Simulation summary

| crystal | space group | system | method | remark | result | observed |
|---|---|---|---|---|---|---|
| Hf2Zr2As | P-3m1 | - | DFT-HSE06 | - | incompressibility 103 GPa | - |
| MgGeAsP | I2_12_12_1 | - | DFT (LDA) | - | average volume per atom 22.6 A^3/atom | - |
| Zr3ScAu4 | I4mm | - | HISS+SOC | - | average volume per atom 19.7 A^3/atom | - |
| PtTa2S4Se2 | C2/m | - | BEEF-vdW | - | E_form -0.82 eV/atom | - |
| 4Hb-tantalum disulfide | P6_3/mmc | - | r²SCAN+D3(BJ) | without LO-TO splitting | maximum zone-center phonon frequency (no LO-TO splitting) 398 1/cm | TaS2 (2H, P63/mmc): highest zone-centre phonon 400 cm⁻¹ (Raman spectroscopy) |
| BaBi2O4 | C2/m | - | HSE06+D3(BJ) | without LO-TO splitting | maximum zone-center phonon frequency (no LO-TO splitting) 685 1/cm | - |
| Sc2RuCo | Fm-3m | - | DFT (LDA) | - | E_form -0.49 eV/atom | - |
| CsBrF2 | Pnnm | (010) plane strained biaxially by +1.5% | DFT-r2SCAN | - | total (electronic + ionic) dielectric constant 5.3 | - |
| ScGa2AlN4 | Cmmm | +3% biaxial strain in (010), no Poisson relaxation | DFT-r2SCAN | without LO-TO splitting | maximum zone-center phonon frequency (no LO-TO splitting) 662 1/cm | - |
| ScPt2In | I-4m2 | - | DFT-r2SCAN | - | average volume per atom 17.4 A^3/atom | - |
| K2Pb2S3 | C2/m | - | PET-OMAD-S (machine-learned potential) | - | E_form -0.79 eV/atom | - |
| BaSrBiSbO6 | Cm | - | SevenNet-0 (machine-learned potential) | - | average volume per atom 15.8 A^3/atom | - |
| Pb2Cd2SeSTe2 | Pm | - | DD-RSH-CAM+SOC | - | calculated energy gap 0.52 eV | - |
| Sc2NiAg | Fm-3m | - | OFR2 | - | density of states N(E) averaged over approximately E_F ± 0.2 eV 0.743 states/eV per atom; mean carrier speed at the Fermi energy 4.951 10⁵ m/s | - |
| Sn3Ge3Si2 | P3m1 | - | DFT (LDA) | - | wavenumber of the lowest-lying optical phonon at the Brillouin zone centre (negative if imaginary) 40.28 1/cm | - |
| KMgTlF4 | I4mm | - | B3PW91 | - | calculated E_g (direct) 5.569 eV | - |
| Ba2OsBiO6 | R-3 | - | DFT-HSE06 | not the ground state | net magnetic moment μ 0.30 μ_B/atom | - |
| niobium diphosphide | C2/m | (001) plane strained biaxially by +1% | DFT-r2SCAN | - | average volume per atom 16.3 A^3/atom | - |
| tetragonal lanthanum vanadate | I4_1/amd | - | DD-r²SCANH+SOC | - | calculated E_g (direct) 5.711 eV | - |
| laitakarite (Bi4Se3) | - | - | SevenNet-0+D3(BJ) (machine-learned potential) | - | wavenumber of the lowest-lying optical phonon at the Brillouin zone centre (negative if imaginary) 30.18 1/cm | - |
| lithium hydrogen selenide | Cc | uniaxial [001] strain of +0.8% | MN15 | - | calculated E_g (direct) 4.982 eV; axial stress under uniaxial loading (tensile positive) 0.195 GPa | - |
| InGa2 | R-3m | - | DFT-HSE06 | - | E_form 0.10 eV/atom | - |
| HfPtPdCu | I-4m2 | (001) plane strained biaxially by +1.6% | AM05 | doubtful | energy relative to the unstrained structure 6.131 meV per atom | - |
| Mg4Te2SSe | Pmm2 | - | DFT-r2SCAN | - | total (electronic + ionic) dielectric constant 7.1 | - |
| Eu2Bi3 | Immm | - | DFT-PBEsol | doubtful | density of states N(E) averaged over approximately E_F ± 0.2 eV 2.186 states/eV per atom | - |
| RuPd2PtGe2 | P-4m2 | - | SevenNet-l3i5 (machine-learned potential) | - | average volume per atom 15.9 A^3/atom | - |
| strontium pyrotantalate | Cmcm | - | AM05 | - | calculated E_g (direct) 2.891 eV | band gap 4.6 eV (powder) |
| MnAu2Ga | Fm-3m | - | DFT-PBEsol | - | E_form -0.08 eV/atom | - |
| Ca2Cu | I4/mmm | - | SevenNet-0 (machine-learned potential) | - | incompressibility 31 GPa | - |
| CoCu2Ni | C2/m | - | DFT-HSE06 | - | calculated energy gap 0.00 eV | - |
| In2GaNSb2 | P-4m2 | - | DFT-PBEsol | - | E_form 0.17 eV/atom | - |
| ScZnPO | R-3m | - | DFT-r2SCAN | - | E_form -1.92 eV/atom | - |